Calculated properties

Calculations on Co replacing Be in orthorhombic beryllium silicon nitride (Pna2_1, no. 33) (1 in 8) with DFT (PBEsol) (remark: doubtful) yield a computed widest gap near the Fermi level of 1.940 eV.
With hybrid DFT (HSE06), we obtain for ordered Cd0.75Zn0.25S0.75Se0.25 (Amm2, no. 38) a computed widest gap near the Fermi level of 1.814 eV and a computed gap between filled and empty levels of 1.814 eV.
With hybrid DFT (HSE06), we obtain for a neutral K vacancy in KNa2Ag3P2 (R-3m) (32-atom cell) a computed widest gap near the Fermi level of 1.182 eV and a computed gap between filled and empty levels of 0.000 eV.
Calculations on Sb replacing Ga in beta-gallium(II) sulfide (P6_3/mmc, no. 194) (1 in 16) with hybrid DFT (HSE06) yield a computed widest gap near the Fermi level of 1.427 eV and a computed gap between filled and empty levels of 1.427 eV. As measured, undoped GaS (beta polytype, hexagonal, P63/mmc) has a band gap of 2.53 eV (300 K, photomodulated reflectance).
With hybrid DFT (HSE06), we obtain for fergusonite LuNbO4 (C2/c) a computed widest gap near the Fermi level of 5.307 eV and a computed gap between filled and empty levels of 5.307 eV.
Calculations on the neutral Rb vacancy (17-fold site) in Rb2ZnAsH (P2_1/m, no. 11) (30-atom cell) with r2SCAN0 (remark: doubtful: a hybrid seldom loses a moment, so this one has probably kept a false state from its start) yield a computed widest gap near the Fermi level of 2.324 eV, a computed gap between filled and empty levels of 0.000 eV, a net spin moment of the cell of 0.000 μB and a largest spin moment on one atom of 0.111 μB.
Calculations on Ag replacing Pt in SrPtH4 (Immm, no. 71) (1 in 6) with hybrid DFT (HSE06) yield a computed widest gap near the Fermi level of 2.382 eV and a computed gap between filled and empty levels of 0.000 eV.
Calculations on Zr replacing Al (site 1 of 2) in SrAl4O7 (strontium dialuminate) (C2/c, no. 15) (1 in 8) with hybrid DFT (HSE06) yield a computed widest gap near the Fermi level of 4.595 eV, a computed gap between filled and empty levels of 1.130 eV and a net spin moment of the cell of 1 μB. Experiment gives SrAl4O7 (C2/c) an optical gap of 5.11 eV (powder, doped with 15% Dy3+, combustion synthesis, UV absorption).
Calculations on a neutral interstitial Li atom in MgH6Cu3O6Cl2 (P-3m1, no. 164) (36-atom cell) with PBE0-1/3 (remark: doubtful: the moment doesn't fit the electron count, so bands are partly filled on this k-mesh) yield a computed widest gap near the Fermi level of 2.926 eV, a computed gap between filled and empty levels of 0.000 eV, a net spin moment of the cell of 4 μB and a largest spin moment on one atom of 0.774 μB.
With DFT (r2SCAN), we obtain for As replacing Se (site 2 of 4) in PbCd5Se6 (R3, no. 146) (1 in 24) a computed widest gap near the Fermi level of 1.058 eV and a computed gap between filled and empty levels of 0.000 eV.
With Hartree-Fock, we obtain for Re replacing In in corundum-type indium(III) sulfide (1 in 12) (remark: doubtful) a computed widest gap near the Fermi level of 7.450 eV and a computed gap between filled and empty levels of 7.450 eV. When undoped In2S3 (I41/amd) is measured, the band gap is 2.12 eV (powder, optical characterisation).
Calculations on a neutral K interstitial in RbKZnGe (Amm2, no. 38) (32-atom cell) with r2SCAN+rVV10 yield a computed widest gap near the Fermi level of 0.617 eV and a computed gap between filled and empty levels of 0.000 eV.
Calculations on In substituting for Al (site 2 of 2) in Ga3AlSe4 (P3m1) (25% In) with DFT-LDA yield a computed widest gap near the Fermi level of 0.698 eV and a computed gap between filled and empty levels of 0.698 eV.
With HSEsol, we obtain for LiSr3TaO6 (R-3c) a computed widest gap near the Fermi level of 5.309 eV and a computed gap between filled and empty levels of 5.309 eV.
With DFT (PBEsol), we obtain for Au replacing Cd in CdGe2O5 (P-1, no. 2) (1 in 4) (remark: doubtful) a computed widest gap near the Fermi level of 0.568 eV.
With GW (G0W0 from r2SCAN), we obtain for the neutral vanadium vacancy in VMoF6 (R-3, no. 148) (32-atom cell) a computed widest gap near the Fermi level of 1.583 eV and a computed gap between filled and empty levels of 1.583 eV.